Computed values

InNiZr [#51] | r2SCAN meta-GGA | magnetization M: 0.00 μ_B/atom
Mn$_{2}$Ni$_{9}$W [#123] | r2SCAN meta-GGA | magnetization M: 0.00 μ_B/atom
CeNi [#63] | r2SCAN meta-GGA | magnetization M: 0.45 μ_B/atom
MnCo4Ga5 [P4/mmm] | r2SCAN meta-GGA | magnetization M: 0.00 μ_B/atom
I$_{2}$SbSc$_{2}$ [#166] | r2SCAN+D4 | magnetization M: 0.00 μ_B/atom
P$_{3}$Ti$_{5}$ [#62] | r2SCAN meta-GGA | magnetization M: 0.00 μ_B/atom
CaCu$_{2}$Se$_{4}$Si [#121] | r2SCAN meta-GGA | magnetization M: 0.00 μ_B/atom
Fe$_{13}$O$_{30}$Ti$_{7}$ [#1] | r2SCAN+U | magnetization M: 0.24 μ_B/atom
příbramite (copper antimony diselenide) | r2SCAN+rVV10 | magnetization M: 0.00 μ_B/atom
Ag$_{3}$Cd [#139] | r2SCAN meta-GGA | magnetization M: 0.00 μ_B/atom
CuSb$_{2}$Y [#129] | r2SCAN+rVV10 | magnetization M: 0.00 μ_B/atom
Mg2InN [P63/mmc] | r2SCAN meta-GGA | magnetization M: 0.00 μ_B/atom
Ga$_{2}$SiTe [#122] | r2SCAN meta-GGA | magnetization M: 0.00 μ_B/atom
OSb$_{2}$Se$_{2}$ [#12] | HSE06+D3 | magnetization M: 0.00 μ_B/atom
BaCu$_{2}$O$_{2}$ [#141] | HSEsol | magnetization M: 0.00 μ_B/atom
Dy$_{12}$Ge$_{5}$S$_{28}$ [#1] | r2SCANh (remark: 4f moments left out) | magnetization M: 0.00 μ_B/atom
cinnabar-type mercury(II) selenide | r2SCAN+rVV10 | magnetization M: 0.00 μ_B/atom
BeMgTe$_{2}$ [#122] | HSE06 hybrid DFT | magnetization M: 0.00 μ_B/atom
CoGaMn$_{2}$ [#44] | r2SCAN meta-GGA (remark: the magnetic order is undecided) | magnetization M: 0.00 μ_B/atom [measured: CoGaMn2 (F-43m): saturation moment per atom = 0.5125 μB (polycrystal, 5 K, SQUID VSM magnetisation)]
O$_{4}$SnZr [#65] | HSEsol | magnetization M: 0.00 μ_B/atom
AgIn$_{2}$La [#139] | r2SCAN meta-GGA | magnetization M: 0.00 μ_B/atom
O$_{7}$Sc$_{2}$Ti$_{2}$ [#227] | HSE06 hybrid DFT | magnetization M: 0.00 μ_B/atom
B$_{6}$Hf$_{5}$ [#65] | r2SCAN meta-GGA | magnetization M: 0.00 μ_B/atom
SiAs4Se8 [C222] | r2SCAN+rVV10 | magnetization M: 0.00 μ_B/atom
InLaS$_{3}$ [#62] | r2SCAN+rVV10 | magnetization M: 0.00 μ_B/atom
ordered Sr$_{0.5}$Ca$_{1.5}$LaBiO$_{6}$ [#1] | r2SCANh | magnetization M: 0.00 μ_B/atom
ScSnTi [#129] | r2SCAN meta-GGA | magnetization M: 0.00 μ_B/atom
Ga$_{2}$OSc$_{2}$Y$_{2}$ [#139] | r2SCAN meta-GGA | magnetization M: 0.00 μ_B/atom
B19 MoRh | r2SCAN meta-GGA | magnetization M: 0.00 μ_B/atom
As$_{2}$Ni$_{5}$O$_{12}$ [#12] | r2SCAN meta-GGA | magnetization M: 0.00 μ_B/atom
CaBi4O9 [P2/c] | r2SCAN meta-GGA | magnetization M: 0.00 μ_B/atom
CaTi4O9 [P4/n] | HSE06 hybrid DFT | magnetization M: 0.00 μ_B/atom